Computed values

titanium disulphide in P-3m1, two-dimensional crystal, number of layers: 3 by DFT-PBE (remark: doubtful) => electronic DOS in a window of about ±0.2 eV centered on the Fermi energy 0.146 states/eV per atom
SnPtSe4 in P2/m, two-dimensional crystal, number of layers: 2 by rVV10 => theoretical band-gap energy 0.65 eV
GeSb2S4 in R3m, V_S[0] defect (site 3 of 4), supercell of 28 atoms by rev-vdW-DF2 => mean radial shift ⟨Δr⟩ of the defect's first neighbours (negative if inward) -0.115 Å, largest atomic shift in the host crystal 0.349 Å
ordered Hf0.5Ti0.5S2(010) surface in Pc, 12.4 Å thin film by DFT-r2SCAN (remark: doubtful: it includes the strain energy of another functional's geometry) => surface energy σ 0.86 J/m^2
ZrSnSeS3, two-dimensional crystal by DFT-HSE06 (remark: doubtful: so small a gap may close between the k-points) => theoretical band-gap energy 0.09 eV
NbMoSe4 in Cm by PBE+D3(BJ) => average spacing between neighboring layers 6.156 Å
ordered Ta0.5Nb0.5P in Pmm2 by optB86b-vdW => electronic DOS in a window of about ±0.4 eV centered on the Fermi energy 0.226 states/eV per atom
NiFe in C2/m by DFT-PBE => electronic DOS in a window of about ±0.2 eV centered on the Fermi energy 0.935 states/eV per atom, average v_F 2.743 10⁵ m/s, spin polarisation in the vicinity of the Fermi level -64.40 %, maximum spin magnetic moment on a single atom 2.630 μB; vs experiment: NiFe (alloy, Fm-3m): ordered moment 2.6 μB (for Fe, neutron diffuse scattering)
YSc2InN4(100) surface in I4/mmm, 11.6 Å thin film by DFT-PBEsol => surface energy σ 1.04 J/m^2
spinel zinc gallium oxide, V_Zn[0] defect, supercell of 28 atoms by DFT-PBEsol => theoretical largest gap near E_F 2.420 eV, theoretical energy gap between occupied and unoccupied states 0.000 eV
orthorhombic argentic fluoride, two-dimensional crystal, 1 ML by PBE+D3(BJ) => workfunction 7.20 eV
HfTa2Nb2C5 in Cm by DFT-r2SCAN => average volume per atom 11.4 Å³/atom
BaSrTiSnO6 in Pmm2, neutral H interstitial, 30-atom cell, from the pure elements by DFT (LDA) => energy of formation 1.30 eV
tin monocarbide in P6_3mc, B_C defect (site 2 of 3), on 1 of 24 sublattice sites by DFT-r2SCAN => substitution energy 0.40 eV
4H-stannic sulfide, two-dimensional crystal, number of layers: 4 by PBEsol+D3(BJ) => theoretical lowest direct band-gap energy E_dir 1.511 eV; vs experiment: bulk SnS2 (P-3m1): smallest direct gap 2.88 eV (optical measurement)
H4CoO2Cl2 in C2/m, Te_Cl defect, doped with 12.5% tellurium by DFT-r2SCAN => a 7.617 Å, cell length b 8.538 Å, cell length c 3.511 Å, mean dopant-site bond length (CN = 2) 2.352 Å, relative change in mean atomic volume 4.286 %